Simulation summary

Mn2Ir3Ge (space group P-3m1) (at 6 GPa) was studied in DFT-HSE06, where its mean density of states in a window of roughly ±0.2 eV centred on E_F equals 0.246 states/eV per atom, its spin polarization P close to the Fermi level equals 67.16 %, its Voigt–Reuss–Hill shear modulus equals 104.5 GPa, its Young's modulus (Voigt–Reuss–Hill average) equals 275.6 GPa, its c11 equals 414.8 GPa and its c12 equals 194.7 GPa.
Within M05, C6H10Cl4N4Pt (space group P-1) (at 6 GPa) is found to have a calculated smallest valence-to-conduction band gap at the same k-point of 5.317 eV.
Within DFT-PBEsol, Cu3TaSe4 (space group #121) is found to have a calculated smallest valence-to-conduction band gap at the same k-point of 0.561 eV.
Ac2O3 (space group #164) (-3% biaxial strain parallel to (0001)) was studied in DFT-PBEsol, where its hole conductivity effective mass (directional harmonic mean) equals 1.088 m_e, its E(ε) − E(0) equals 23.59 meV per atom and its avg. in-plane stress (+ = tension) equals -7.177 GPa.
Within WC, BaGe3O4 (space group #190) is found to have a formation energy from the elements of -1.77 eV per atom.
Within DFT-r2SCAN, YBiC3N6 (space group #8) (remark: doubtful) is found to have an electron effective mass of 0.79 m_e.
Within DFT-PBEsol, MoCo3NiSi7 (space group #25) is found to have a calculated bandgap energy of 0.00 eV.
Within PET-MAD-S 1.6 (machine-learned potential), Sn7S6Se (space group #148) (+0.75% biaxial strain parallel to (11-20)) is found to have an E(ε) − E(0) of 0.501 meV per atom and an avg. in-plane stress (+ = tension) of 0.407 GPa.
VNi3 (space group #194) was studied in PET-OMat-S (machine-learned potential), where its average volume per atom equals 11.1 Å³ per atom. Experiment gives VNi3 (I4/mmm) a volume of 11.31 Å³/atom (diffraction).
Mg4Nb2O9 (space group #176) was studied in DFT-HSE06, where its calculated smallest valence-to-conduction band gap at the same k-point equals 5.692 eV.
Ba2MnO4 (space group #139) was studied in DFT-PBEsol, where its average volume per atom equals 14.1 Å³ per atom.
La2Ir3CuGa4 (space group #115) (-1% biaxial strain parallel to (110)) was studied in HSEsol, where its average volume per atom equals 18.4 Å³ per atom.